{"compound": "PdIn2", "space_group": "I4/mcm", "method": "hybrid DFT (HSE06)", "remark": "without LO-TO splitting", "ω_max(Γ) [1/cm]": 192}
{"compound": "La3Cd2Sn4", "space_group": "C2/m", "method": "PET-OMAD-S (machine-learned potential)", "remark": "without LO-TO splitting", "ω_max(Γ) [1/cm]": 169}
{"compound": "Ru3CuAl4", "space_group": "Cmmm", "method": "PET-OMat-S (machine-learned potential)", "remark": "without LO-TO splitting", "ω_max(Γ) [1/cm]": 417}
{"compound": "MgZr2Mo", "space_group": "P4/mmm", "method": "SOGGA11", "remark": "doubtful: it relaxed to a cell whose proportions differ from the given one's by over 8%; without LO-TO splitting", "ω_max(Γ) [1/cm]": 215}
{"compound": "C9H5F3MoO3", "space_group": "P1", "system": "at 4 GPa", "expt.": "C9H5F3MoO3 (P1) at ambient pressure: highest zone-centre phonon 3126 cm⁻¹ (ATR infrared spectroscopy)", "method": "PET-OMat-S+D3(BJ) (machine-learned potential)", "remark": "without LO-TO splitting", "ω_max(Γ) [1/cm]": 3250}
{"compound": "TaMoRuRh5", "space_group": "Pmm2", "method": "SevenNet-0 (machine-learned potential)", "remark": "without LO-TO splitting", "ω_max(Γ) [1/cm]": 165}
{"compound": "TaCr8", "space_group": "I4/mmm", "method": "PET-OMat-S (machine-learned potential)", "remark": "without LO-TO splitting", "ω_max(Γ) [1/cm]": 360}
{"compound": "C24H18N6", "space_group": "P-1", "method": "vdW-DF3-opt1", "remark": "without LO-TO splitting", "ω_max(Γ) [1/cm]": 3118}
{"compound": "Fe2Co9Cu", "space_group": "P4/mmm", "method": "PET-OMat-S (machine-learned potential)", "remark": "without LO-TO splitting", "ω_max(Γ) [1/cm]": 271}
{"compound": "AgCu2Al4", "space_group": "R-3m", "method": "DFT-PBEsol", "remark": "without LO-TO splitting", "ω_max(Γ) [1/cm]": 307}
{"compound": "W2PtAl3", "space_group": "R-3m", "method": "EAM (force field)", "remark": "doubtful: it relaxed to a cell whose proportions differ from the given one's by over 8%; without LO-TO splitting", "ω_max(Γ) [1/cm]": 451}
{"compound": "C4Br4S3", "space_group": "P-1", "system": "at the lattice parameters of C4Cl4S3", "method": "rVV10", "remark": "without LO-TO splitting", "ω_max(Γ) [1/cm]": 1369}
{"compound": "C22H18N2O2S4", "space_group": "P21/c", "system": "at p = 2 GPa", "method": "rVV10", "remark": "without LO-TO splitting", "ω_max(Γ) [1/cm]": 3131}
{"compound": "C10H4Br2N4S4", "space_group": "P21/c", "system": "at p = 3 GPa", "method": "r2SCAN+D3(BJ)", "remark": "without LO-TO splitting", "ω_max(Γ) [1/cm]": 3265}
{"compound": "DyInCu3Au", "space_group": "R3m", "method": "MACE-MPA-0 (machine-learned potential)", "remark": "without LO-TO splitting", "ω_max(Γ) [1/cm]": 231}
{"compound": "Sc4FeCo", "space_group": "P4/mmm", "method": "DFT-PBEsol", "remark": "without LO-TO splitting", "ω_max(Γ) [1/cm]": 282}
{"compound": "SrCaPb2S4", "space_group": "Imma", "method": "MACE-MPA-0 (machine-learned potential)", "remark": "without LO-TO splitting", "ω_max(Γ) [1/cm]": 247}
{"compound": "Fe3Zn", "space_group": "R-3m", "method": "PET-OMat-S (machine-learned potential)", "remark": "without LO-TO splitting", "ω_max(Γ) [1/cm]": 262}
{"compound": "RbMg4Sb3", "space_group": "P4/mmm", "method": "DFT-PBEsol", "remark": "without LO-TO splitting", "ω_max(Γ) [1/cm]": 273}
{"compound": "La4Ru3Cu", "space_group": "Pmm2", "method": "PET-OMat-S (machine-learned potential)", "remark": "without LO-TO splitting", "ω_max(Γ) [1/cm]": 172}
{"compound": "Cu2Au3Ge", "space_group": "Cmmm", "method": "DFT-PBEsol", "remark": "without LO-TO splitting", "ω_max(Γ) [1/cm]": 168}
{"compound": "montroydite (HgO)", "space_group": "Pnma", "system": "+1.5% axial strain in the [100] direction", "method": "rev-vdW-DF2", "remark": "without LO-TO splitting", "ω_max(Γ) [1/cm]": 552}
{"compound": "SrAuAg", "space_group": "C2/m", "method": "SevenNet-l3i5 (machine-learned potential)", "remark": "without LO-TO splitting", "ω_max(Γ) [1/cm]": 126}
{"compound": "Mg2Ni", "space_group": "I4/mcm", "method": "DFT-PBEsol", "remark": "without LO-TO splitting", "ω_max(Γ) [1/cm]": 290}
{"compound": "SrPd3Cu2", "space_group": "P6/mmm", "method": "DFT-PBEsol", "remark": "without LO-TO splitting", "ω_max(Γ) [1/cm]": 262}
{"compound": "Zr3PdSi3", "space_group": "C2/m", "method": "PET-OMat-S (machine-learned potential)", "remark": "without LO-TO splitting", "ω_max(Γ) [1/cm]": 429}
{"compound": "CS14", "space_group": "R-3m", "system": "at p = 3 GPa", "method": "rVV10", "remark": "without LO-TO splitting", "ω_max(Γ) [1/cm]": 1484}
{"compound": "CoVRhSe4", "space_group": "Cm", "method": "PET-OMat-S (machine-learned potential)", "remark": "without LO-TO splitting", "ω_max(Γ) [1/cm]": 296}
{"compound": "Sn7Ge5Si2", "space_group": "Cm", "method": "PET-MAD-S 1.6 (machine-learned potential)", "remark": "without LO-TO splitting", "ω_max(Γ) [1/cm]": 359}
{"compound": "Rb5AuO2Se", "space_group": "P4/mmm", "method": "DFT-PBEsol", "remark": "without LO-TO splitting", "ω_max(Γ) [1/cm]": 597}
{"compound": "Y3FeMg5", "space_group": "P-62m", "method": "SevenNet-l3i5 (machine-learned potential)", "remark": "not the ground state; doubtful: it relaxed to a cell whose proportions differ from the given one's by over 8%; without LO-TO splitting", "ω_max(Γ) [1/cm]": 264}
{"compound": "ScGaO3", "space_group": "Pmn21", "method": "MACE-MPA-0+D3(BJ) (machine-learned potential)", "remark": "without LO-TO splitting", "ω_max(Γ) [1/cm]": 745}